DFT results

| Formula | Symmetry | System | Theory | Remark | Bulk modulus [GPa] | lab value |
|---|---|---|---|---|---|---|
| tetragonal MnFe2Ni | No. 139 | - | GGA-PBEsol | doubtful | 196 | - |
| hR24-tungsten triboride | - | - | r²SCAN | - | 300 | - |
| tetragonal LaTiAu2Ga | No. 119 | - | PET-MAD-S 1.6 (machine-learned potential) | - | 107 | - |
| trigonal Zr2PdNi3Al2 | No. 156 | - | GGA-PBEsol | - | 162 | - |
| zinc blende indium mononitride | - | - | GGA-PBEsol | - | 135 | InN (wurtzite, P63mc): bulk modulus = 140 GPa (X-ray) |
| α-anhydrous magnesium sulfate | - | at 7.5 GPa | GGA-PBEsol | - | 107 | MgSO4 (Cmcm): bulk modulus = 64.11 GPa (neutron powder diffraction to 6.4 GPa at room temperature) |
| tetragonal MgZnCdBeSe4 | No. 82 | - | GGA-PBEsol | - | 60 | - |
| monoclinic platinum diarsenide | No. 15 | - | LDA | - | 111 | PtAs2 (cubic pyrite, Pa-3): bulk modulus = 224 GPa (powder, synchrotron X-ray diffraction in diamond anvil cell) |
| ScHfO | P4/nmm | - | HSE | - | 139 | - |
| monoclinic GaScInN3 | No. 10 | - | MACE-MPA-0 (machine-learned potential) | - | 177 | - |
| tetragonal MgZr2Ge | No. 123 | - | PET-MAD-S 1.6 (machine-learned potential) | - | 88 | - |
| monoclinic BaSr3Mg2P4 | No. 8 | - | GGA-PBEsol | - | 45 | - |